DFT results

Task: estimate the r2SCAN result for monoclinic Ga10Si2O19 (space group #6).
Answer: net magnetization 0.00 μ_B/atom

Task: estimate the r2SCAN+rVV10, at 300 K with vibrations result for BiSc3Te2 (space group Immm).
Answer: equilibrium volume at room temperature (r2SCAN + phonons) 26.03 Å³/atom

Q: What does r2SCAN+D4 give for rhombohedral Bi8Se9 (space group #166)?
A: The equilibrium crystal shape (ECS) elongation is 1, the degree of flatness of the equilibrium particle shape is 3.43, the area fraction of the dominant facet family in the Wulff shape is 63 %, the mean surface energy of the equilibrium morphology is 0.26 J/m^2, the formation energy at a particle size of 5 nm is -0.302 eV/atom and the sphericity of the Wulff shape is 0.71.

Task: estimate the r2SCAN result for hexagonal Mg13In3 (space group #187).
Answer: shear modulus 17 GPa and elastic modulus 46 GPa

Q: What does HSE06+D3 give for 1T-HfS2 (space group #164)?
A: The net magnetization is 0.00 μ_B/atom.

Q: What does RPBE give for tetragonal LiIrSn4 (0 0 1) (space group #140)?
A: The E_ads(O) from RPBE is 0.54 eV, the ΔE_OOH* (RPBE) is 2.98 eV and the RPBE adsorption energy of O relative to that of OOH is -2.44 eV.

Task: estimate the HSE06 result for rhombohedral BiGaO3 (space group #160).
Answer: calculated E_g^dir 4.58 eV and calculated fundamental gap including spin–orbit effects 4.00 eV

Task: estimate the r2SCAN+rVV10 result for orthorhombic GdGaO3 (space group #62).
Answer: compression modulus 202 GPa

Q: What does r2SCAN+rVV10 give for tetragonal Cu2BeSiTe4 (0 0 1) (space group #121)?
A: The specific surface energy is 0.62 J/m^2.

Q: What does RPBE give for orthorhombic Li4Ho3Sn4 (0 1 1) (space group #71)?
A: The E_ads(C) from RPBE is 2.53 eV.

Q: What does r2SCAN give for orthorhombic ordered Cd0.25Zn0.75O (0 1 0) (space group #31)?
A: The ionization potential is 5.58 eV.

Q: What does HSEsol give for triclinic AgGa7Al8Sb16 (space group #1)?
A: The enthalpy of formation is -0.18 eV/atom.

Q: What does r2SCAN give for La3HgO2 (space group P4mm)?
A: The V/N is 27.3 Å³/atom.

Task: estimate the r2SCAN result for NaTc3Sb2 (space group C2/m).
Answer: V/N 21.2 Å³/atom

Task: estimate the r2SCAN+rVV10 result for monoclinic HgC3NH10I3 (space group #14).
Answer: shear modulus 3 GPa and elastic modulus 9 GPa

Task: estimate the r2SCAN result for Y3Rh2Si3 (space group Cmcm).
Answer: mass density 6.05 g/cm^3, energy above the lowest-energy combination of other phases 2 meV/atom, E_coh 5.71 eV/atom and Fermi-level density of states 0.47 per eV per atom

Q: What does r2SCAN give for monoclinic Bi3ScTa12O36 (1 1 0) (space group #8)?
A: The specific surface energy is 1.11 J/m^2.

Q: What does r2SCAN give for monoclinic Zr2PtSi2 (space group #12)?
A: The mass density is 8.42 g/cm^3, the energy above the lowest-energy combination of other phases is 40 meV/atom, the E_coh is 6.37 eV/atom and the Fermi-level density of states is 0.46 per eV per atom.

Q: What does HSE06 give for CaY2O4 (space group Pnma) (carriers: both)?
A: The HSE06 electron effective mass along the lightest direction is 0.67 m0, the HSE06 electron effective mass along the heaviest direction is 1.34 m0, the assured DOS mass m_d* for electrons from HSE06 is 0.92 m0, the HSE06 Fermi surface complexity factor for electrons is 1, the assured HSE06 conduction-band complexity factor is 1 and the HSE06 minimum direct CB1–CB2 splitting near the CBM is 0.39 eV.

Task: estimate the r2SCAN result for orthorhombic V4P3 (space group #63).
Answer: compression modulus 163 GPa

Task: estimate the r2SCAN+rVV10 result for orthorhombic Y2TeSe2 (space group #71).
Answer: compression modulus 44 GPa

Task: estimate the r2SCAN result for trigonal Zn2Mn2Nb2O9 (space group #165).
Answer: V/N 11.2 Å³/atom
In experiments on Zn2Mn2Nb2O9 (P3c1), the volume is 11.46 Å³/atom (diffraction).

Q: What does r2SCAN give for monoclinic ZnTiTa2O8 (space group #3)?
A: The V/N is 11.0 Å³/atom.

Q: What does r2SCAN give for Y4NiRh3 (space group Pm)?
A: The V/N is 20.9 Å³/atom.